WC gives Sc8Ge4TeSe3 (space group No. 166) (remark: doubtful: it includes the strain energy of another functional's geometry) an energy of formation of -1.28 eV/atom. HSE06 gives delafossite silver aluminum oxide (space group No. 166) (-1.6% [1-100] uniaxial strain) a volume of 10.9 Å³/atom. Measurements on unstrained AgAlO2 (P63/mmc) find a volume of 11.09 Å³/atom (diffraction). PBEsol+SOC gives VCu3 (space group No. 194) a net moment of 0.00 μB/atom. HSE06 gives Pd2CuIn (space group No. 123) an elastic Debye temperature of 306.7 K. WC gives CoCu5Ni2 (space group I4/mmm) a net moment of 0.21 μB/atom. PET-MAD-S 1.6 (machine-learned potential) predicts that zinc-blende mercuric telluride ((110)-plane biaxial strain: -1%) has a volume of 35.3 Å³/atom. In experiments on unstrained HgTe (F-43m), the volume is 33.70 Å³/atom (diffraction). PET-OMat-S (machine-learned potential) gives ZnInGaSnN4 (space group No. 39) (Cm ordered phase, 100% dissimilar pairs) a bulk modulus of 135 GPa. PBEsol+DMFT gives SrNbF6 (space group No. 225) (uniaxial [110] strain of -3.6%, laterally clamped) a largest lasting moment of a d shell in the paramagnet of 0.915 μB and a largest instantaneous moment of a d shell of 1.319 μB. r2SCAN+rVV10 predicts that Fe2Pt4SeS3 (space group No. 8) has a density of states within about 0.2 eV of the Fermi level of 0.532 states/eV per atom. r2SCAN-L gives Cr3B4 (space group No. 71) a density of states within about 0.2 eV of the Fermi level of 0.654 states/eV per atom. DD-r2SCANH gives Cs2NaSbClF5 (space group No. 107) a computed band gap of 6.88 eV. HSE06 predicts that Hf3Zr2In3 (space group No. 71) has an energy of formation of -0.24 eV/atom.